Calculations on tetragonal BeZnS2 (space group P-4m2, tetragonal) (+1.5% [001] uniaxial strain) with DFT-HSE06 yield a calculated band gap of 4.07 eV.
With DFT-r2SCAN, we obtain for cubic TiNiCuAl (space group F-43m, cubic) (at p = 8 GPa) (remark: without LO-TO splitting) a top optical phonon of 341 cm⁻¹.
With DFT-PBEsol, we obtain for orthorhombic V5Mo3 (space group Pmm2, orthorhombic) a density of states within about 0.2 eV of the Fermi level of 1.010 states/eV per atom, a shear modulus (Hill average) of 65.54 GPa, a Young's modulus (Hill average) of 179.4 GPa, a Poisson's ratio (Hill average) of 0.368, a longitudinal speed of sound in a polycrystal of 6.199 km/s and a transverse speed of sound in a polycrystal of 2.830 km/s.
Calculations on orthorhombic LaAuZn2Si (space group Imm2, orthorhombic) with N12-SX yield a calculated band gap of 0.00 eV.
Calculations on rhombohedral Mg4SeTe3 (space group R3m, rhombohedral) with DFT-PBEsol yield a lowest optical phonon at the zone centre (negative if imaginary) of 29.05 cm⁻¹, a lattice thermal conductivity across the c axis at 300 K of 6.880 W/(m K) and a lattice thermal conductivity along the c axis at 300 K of 5.463 W/(m K).
Calculations on CH2N4 (space group P1) with HSE06+D3(BJ) yield a volume of 10.7 Å³ per atom.
Calculations on tetragonal Ba4CaTe5 (space group I4/mmm, tetragonal) (same cell size and shape as Sr4CaTe5) with DFT-r2SCAN (remark: without LO-TO splitting) yield a top optical phonon of 200 cm⁻¹.
With vdW-DF2, we obtain for monoclinic ScHfZr3 (space group Cm, monoclinic) ((001)-plane biaxial strain: +1.6%) a density of states within about 0.2 eV of the Fermi level of 1.645 states/eV per atom, an energy relative to the unstrained cell of 4.509 meV/atom and a mean in-plane stress, positive in tension of 1.852 GPa.
With LDA (VWN), we obtain for tetragonal CaPt3B (space group P4mm, tetragonal) a density of states within about 0.2 eV of the Fermi level of 0.337 states/eV per atom.
Calculations on orthorhombic Zr2Ag3Ge (space group Pmm2, orthorhombic) with DFT-PBEsol yield an elastic Debye temperature of 277.2 K.
Calculations on trigonal TiAs2O6Br2 (space group P-3, trigonal) with HSE06+D3(BJ) (remark: doubtful: the cells may differ in a second way, such as a distortion that only some of them made, so their differences needn't come from the stated change) yield a calculated smallest direct gap of 3.521 eV.
With DFT-r2SCAN, we obtain for NaLi2N9 (space group C2/m) a density of 1.910 g/cm³, a mean distance to the nearest neighbour of 1.452 Å, a lattice constant a of 5.780 Å, a lattice constant b of 10.21 Å, a lattice constant c of 4.992 Å and a β of the conventional cell of 106.1 °.
Calculations on HfPdGe (space group F-43m) with vdW-DF2 yield a hole mass (harmonic mean over directions) of 0.393 m_e.
With PET-OMAD-S (machine-learned potential), we obtain for monoclinic Y4AlGaSi4 (space group C2/m, monoclinic) a volume of 19.8 Å³ per atom.
With DFT-r2SCAN, we obtain for tetragonal Bi2O2Te (space group I4/mmm, tetragonal) (+1.6% biaxial strain in (001), no Poisson relaxation) a lowest optical phonon at the zone centre (negative if imaginary) of -42.24 cm⁻¹.
With MACE-MPA-0 (machine-learned potential), we obtain for tetragonal V5Fe (space group P4/mmm, tetragonal) a shear modulus (Hill average) of 69.31 GPa, a Young's modulus (Hill average) of 186.6 GPa, an elastic constant C11 of 315.4 GPa, an elastic constant C12 of 154.9 GPa, an elastic constant C13 of 144.9 GPa and an elastic constant C33 of 298.0 GPa.
With r²SCAN+SOC, we obtain for orthorhombic TaNb2RuN4 (space group Pmm2, orthorhombic) a volume of 10.6 Å³ per atom.
Calculations on Nb4CuGaC2 (space group P-6m2) with DFT-HSE06 (remark: doubtful: it includes the strain energy of another functional's geometry) yield an energy of formation of -0.50 eV per atom.
In experiments on unstrained ZrS2 (1T trigonal, P-3m1), the highest zone-centre phonon is 334 cm⁻¹ (300 K, micro-Raman spectroscopy). Calculations on hexagonal ZrS2 (space group P6_3mc, hexagonal) (same cell size and shape as VS2) with rVV10 (remark: without LO-TO splitting) yield a top optical phonon of 399 cm⁻¹.
Calculations on cubic MgHfPtZn (space group F-43m, cubic) with DFT-r2SCAN yield a volume of 16.9 Å³ per atom.
With DFT-r2SCAN, we obtain for tetragonal RbLiGa2S4 (space group I-4, tetragonal) (remark: doubtful) a hole mass (harmonic mean over directions) of 1.091 m_e.
With DFT-PBEsol, we obtain for trigonal Ta2TiV2N5 (space group P3m1, trigonal) a density of states within about 0.2 eV of the Fermi level of 0.321 states/eV per atom, a shear modulus (Hill average) of 234.6 GPa, a Young's modulus (Hill average) of 570.4 GPa, an elastic constant C11 of 620.1 GPa, an elastic constant C12 of 193.2 GPa and an elastic constant C13 of 134.3 GPa.
With DFT-r2SCAN, we obtain for NiPtAl2 (space group Fm-3m) (on the lattice of NiCuAl2) a net moment of 0.00 μB per atom.
Calculations on cubic AgSn2 (space group Fm-3m, cubic) ((111)-plane biaxial strain: -0.8%) with DFT-r2SCAN yield an energy relative to the unstrained cell of -0.262 meV/atom and a mean in-plane stress, positive in tension of 0.392 GPa.
With DFT-PBEsol, we obtain for orthorhombic SnSiGe2 (space group Pmm2, orthorhombic) a lowest optical phonon at the zone centre (negative if imaginary) of 65.74 cm⁻¹, a mean lattice thermal conductivity at 300 K of 35.37 W/(m K) and a mean lattice thermal conductivity at 300 K with a single isotope of each element of 38.88 W/(m K).
With HSE12s+SOC, we obtain for InGa2B2P5 (space group R3m) (at 1.5 GPa) a calculated smallest direct gap of 0.966 eV.
Calculations on rhombohedral BaPd2Zn (space group R-3m, rhombohedral) with DFT-HSE06 yield an energy of formation of -0.70 eV per atom.
With DFT-PBEsol, we obtain for tetragonal ScRh2Ag (space group P4/mmm, tetragonal) (remark: without LO-TO splitting) a top optical phonon of 236 cm⁻¹.
Calculations on Co5IrNi2Si4 (space group I-42m) with DFT-PBEsol yield a bulk modulus of 209 GPa.
In the lab, AlPO4 (phase not stated) shows an optical gap of 8.1 eV. Calculations on AlPO4 (space group P2/c) with DD-RSH-CAM+SOC yield a calculated band gap of 9.43 eV.
With DFT-PBEsol, we obtain for trigonal Ti6N (space group P-31m, trigonal) ((0001)-plane biaxial strain: +0.5%) a volume of 15.0 Å³ per atom.
With DFT-HSE06, we obtain for triclinic AlIn3P2AsSb (space group P1, triclinic) (under uniaxial strain of +2% in the [010] direction, other dimensions fixed) (remark: without LO-TO splitting) a top optical phonon of 395 cm⁻¹.